DFT results

cubic LuNbO4 [F-43m, No. 216] was studied in DFT (r2SCAN), where its average volume per atom equals 31 Å3/atom.
Within PBEsol+D3(BJ), rhombohedral CsSbI6 [R-3m, No. 166] is found to have an average volume per atom of 40 Å3/atom.
orthorhombic W2IrNi [Pmm2, No. 25] was studied in BEEF-vdW, where its average volume per atom equals 14 Å3/atom.
Within MS-PBEl, trigonal Sc2O2Se [P-3m1, No. 164] (uniaxial [0001] strain of -1%) is found to have an average volume per atom of 15 Å3/atom.
Within vdW-DF3-opt2, rhombohedral Al4TeSeS2 [R3m, No. 160] is found to have an average volume per atom of 25 Å3/atom.
monoclinic Pd3Sn4 [C2/m, No. 12] was studied in DFT (PBEsol), where its average volume per atom equals 20 Å3/atom.
Measurements on unstrained BiVO4 (Pbcn) find a volume of 13.46 Å³/atom (diffraction). Within DFT (PBEsol), tetragonal scheelite BiVO4 (+3% biaxial strain parallel to (110)) is found to have an average volume per atom of 13 Å3/atom.
V4Ge3Sn [R3m] was studied in DFT (r2SCAN), where its average volume per atom equals 18 Å3/atom.
Within hybrid DFT (HSE06), trigonal Ga3NAs2 [P3m1, No. 156] is found to have an average volume per atom of 19 Å3/atom.
Within PET-MAD-S 1.6 (machine-learned potential), hexagonal Sc3PtZn3Si2 [P-62m, No. 189] is found to have an average volume per atom of 17 Å3/atom.
Within PET-OMat-S+D3(BJ) (machine-learned potential), rhombohedral CdGa4Bi4Te [R3m, No. 160] (-1.5% biaxial strain parallel to (11-20)) is found to have an average volume per atom of 32 Å3/atom.
Within DFT (r2SCAN), V4WRu [Cmmm] (-3% biaxial strain in the (001) plane) is found to have an average volume per atom of 13 Å3/atom.